Simulation summary

formula, symmetry, case, method, cell volume per atom [Å³/atom], experimental value
ruthenium (Ru), -, -1.5% uniaxial strain along [0001], DFT-r2SCAN, 13.4, unstrained Ru (P63/mmc): volume = 13.55 Å³/atom (diffraction)
ZrSHCl, R3m, +2.4% uniaxial strain along [1-100], PET-OMat-S+D3(BJ) (machine-learned potential), 16.8, -
YPdCu4, R3m, -, r2SCAN-L, 15.2, -
ZrSi₅N₈, R3̄m, -, DFT-r2SCAN, 9.2, -
AuAg₂Na₃F₆, C2/m, +0.8% biaxial strain in the (001) plane, DFT-PBEsol, 15.2, -
magnesium selenide (MgSe), P4₂/mnm, -, DFT-r2SCAN, 27.4, -
PtPdSr₂H₈, C2/m, -, DFT-r2SCAN, 12.3, -
SrLuCo4Ge4, Cmmm, -, HSEsol, 15.4, -